First-principles data

NaZnSb, (100) film, about 9 Å thick, with Hg for the outermost Zn by DFT (LDA) → computed band gap 0.00 eV
rhombohedral perovskite LaAlO3, N substitutional on O, dopant: N, 16.7% by r²SCAN+D4 → net spin moment of the cell 1 μB, largest spin moment on one atom 0.551 μB
W2Se3Te (Pmc21), 2D slab, 1-layer-thick film by DFT (LDA) → cleavage energy 0.35 J/m2
NaNbO3 (R3c) by DFT (r2SCAN) → volume 12.0 Å³/atom; vs experimental value: volume 11.93 Å³/atom (84 K, diffraction)
Al2CS(11-20) slab (R3m), 5.2 Å thick film by DFT-PBE → ionization energy 4.40 eV
TaMnSi4(100) slab (C2/m), 3.9 Å thick film by DFT-PBE → mean distance to the nearest neighbour 2.476 Å, distance between the film's outermost nuclei 2.453 Å, shortest distance between two atoms 2.426 Å
Ta4Nb4CP7 (Imm2) by DFT-PBE → density 8.880 g/cm³, mean distance to the nearest neighbour 2.461 Å, lattice constant a 6.575 Å, lattice constant b 6.590 Å, lattice constant c 11.43 Å, mean distance from P to its 6 nearest neighbours 2.535 Å
BiSb3SeTe5 (Cm) by DFT-PBE → mean electron mass 0.13 m_e
TaWMoN3 (R3), neutral Mo vacancy, 24-atom cell, from the pure elements by DFT (r2SCAN) → defect formation energy -1.63 eV
Ca2Ir3O8 (R-3m) by SevenNet-0 (machine-learned potential) → volume 13.4 Å³/atom
HfZrO4(001) slab (P21/c), 8.1 Å thick film by DFT-PBEsol (remark: doubtful: it includes the strain energy of another functional's geometry) → surface energy 1.50 J/m2
MgCuAl2, film, in (001) orientation,, ≈14 Å thick, Al → Cd substitution at the outermost Al sites by DFT-PBEsol → mean distance to the nearest neighbour 2.558 Å, height between the outermost atoms 13.76 Å, distance from a replaced site to the nearest atom of the rest of the film 2.659 Å
Zn3Ag5 (Amm2) by DFT (r2SCAN) → density of states within about 0.4 eV of the Fermi level 0.266 states/eV per atom
La4BiSb (I4mm), neutral Bi vacancy, relative to the pure elements, supercell of 30 atoms by PBE+D3(BJ) → defect formation energy 4.05 eV
Cs2PbSnI5Cl (Pmmm) by HSEsol → computed band gap 1.53 eV
MnMoO4(001) slab (P2/c), 9.5 Å thick film by DFT (LDA) (remark: not the ground state) → surface energy 1.44 J/m2